HfGeTiSiO8 (I-4m2), at 10 GPa | DFT-PBEsol | m_h* (harmonic average over directions) 6.318 mₑ
Pb3SnTi2O9 (P4mm) | SevenNet-l3i5 (machine-learned potential) | G_VRH 19.77 GPa | aggregate Young's modulus Y (VRH) 53.88 GPa | second-order elastic constant C11 169.7 GPa | second-order elastic constant C12 85.35 GPa | second-order elastic constant C13 47.86 GPa | second-order elastic constant C33 47.74 GPa
Ge5C7 (P3m1), -2% biaxial strain in the (0001) plane | rVV10 | near-Fermi-level density of states (DOS, window half-width ≈ 0.4 eV) 0.146 states/eV per atom | mean biaxial stress (tension positive) -8.130 GPa
LiZnAuSn (F-43m) | DFT (r2SCAN) (remark: doubtful) | mean Fermi velocity ⟨v_F⟩ 11.27 10⁵ m/s
Se (No. 152) | DFT-PBEsol | lowest optical phonon frequency at Γ (imaginary shown as negative) 127.6 cm-1
ordered Mg0.5Zn0.5Te (No. 8) | PBE0@PBE | calculated minimum direct energy gap 3.109 eV
Ba2Cd2BiAsF2 (No. 99), +0.5% (001) biaxial strain | DFT-PBE | electron band mass 0.20 mₑ
InGaPAs (P3m1), -2.4% biaxial strain in the (0001) plane | PBEsol+D3 (remark: without LO-TO splitting) | top zone-centre optical mode 342 cm-1
Sr2H2ClBr (No. 99), +0.8% uniaxial deformation along [100] | DFT-PBEsol | lattice parameter c 7.041 Å | theoretical density 4.049 g/cm^3 | avg. NN distance r_NN 2.681 Å | shortest H–X distance (X in the first shell) 2.457 Å | distance from H to its farthest first-shell neighbor 2.493 Å
PbF2 (No. 225), +2.4% (001) biaxial strain | vdW-DF | volume 19 Å³ per atom; vs experimental value: unstrained PbF2 (Fm-3m): volume 17.46 Å³/atom (diffraction)
CuPt-ordered Ga0.5Al0.5As (No. 160) | DFT (LDA) | lowest optical phonon frequency at Γ (imaginary shown as negative) 65.07 cm-1
AuCl, freestanding sheet, same cell size and shape as AuBr | RPBE | calculated minimum direct energy gap 2.584 eV
Ga5BN4As2 (No. 156) | PET-MAD-S 1.6 (machine-learned potential) | second-order elastic constant C44 63.46 GPa | Poisson's ratio ν_H in the Hill approximation 0.273 | H_V (empirical estimate) 11.27 GPa | polycrystalline longitudinal sound velocity 6.389 km/s | transverse acoustic velocity v_T in polycrystalline form 3.570 km/s | elastic Debye temperature θ_D 498.6 K
ordered W0.5Mo0.5Se2 (No. 59), +1% uniaxial deformation along [010] | DFT (LDA) | calculated band-gap energy 0.8 eV; vs experimental value: W0.5Mo0.5Se2 (monolayer, P63/mmc): optical gap 1.63 eV (monolayer, 12 K, photoluminescence)
SrMn2As2 (P-3m1) | DFT (LDA) (remark: not the ground state) | near-Fermi-level density of states (DOS, window half-width ≈ 0.2 eV) 0.779 states/eV per atom | spin polarization around the Fermi energy 7.59 % | largest local magnetic moment (spin contribution) 2.127 Bohr magnetons; vs experimental value: SrMn2As2 (trigonal CaAl2Si2-type, P-3m1): ordered moment 3.6 μB (for Mn, neutron diffraction)
B2 AuMg | rVV10 | near-Fermi-level density of states (DOS, window half-width ≈ 0.2 eV) 0.285 states/eV per atom | mean Fermi velocity ⟨v_F⟩ 12.96 10⁵ m/s | G_VRH 29.31 GPa | aggregate Young's modulus Y (VRH) 78.48 GPa | second-order elastic constant C11 101.5 GPa | second-order elastic constant C12 70.73 GPa
CdC2Se2 (Pc) | PET-OMAD-S (machine-learned potential) | E_form 0.8 eV/atom
FeRuCo2Ni2 (Pm) | DFT-PBE | near-Fermi-level density of states (DOS, window half-width ≈ 0.2 eV) 1.338 states/eV per atom | spin polarization around the Fermi energy -27.45 % | largest local magnetic moment (spin contribution) 2.378 Bohr magnetons
FeNiGeO4 (No. 62) | PBE+U | volume 12 Å³ per atom
TeMoO6, freestanding sheet | DFT-PBEsol | near-Fermi-level density of states (DOS, window half-width ≈ 0.2 eV) 0.206 states/eV per atom
ScH2Cl (No. 191) | PET-OMAD-S (machine-learned potential) | compression modulus 74 GPa
ScIn3O6 (No. 146), -1% uniaxial deformation along [11-20] | DFT-PBEsol | calculated minimum direct energy gap 2.385 eV
GaSc6InN8 (No. 12) | DFT (LDA) | m_h* (harmonic average over directions) 0.330 mₑ
YTaFe4 (No. 187), spin polarisation off | DFT (r2SCAN) (remark: doubtful: it includes the strain energy of another functional's geometry) | energy relative to the ferromagnetically initialized state 587.0 meV per Fe atom